[r²SCAN+rVV10] La4Pt2Bi [Cmcm]: magnetic moment = 0.00 μB per atom
[rev-vdW-DF2] GeAs4Se7 [P-3m1]: volume = 23.0 Å³/atom
[r2SCAN meta-GGA] NiAuSb₄ [P2₁/c]: root-mean-square Fermi speed ⟨v_F²⟩^(1/2) = 5.45 10⁵ m/s
[r²SCAN+U] FeVMoO₇ [P-1]: site magnetic moment (max.) = 4.01 μ_B, saturation magnetic polarisation J_s = 0.00 T, energy of the lowest non-ferromagnetic order relative to the ferromagnetic state = -5 meV per magnetic atom [lab value: ordered moment = 4 μB (for Fe, at 4 K, by neutron diffraction)]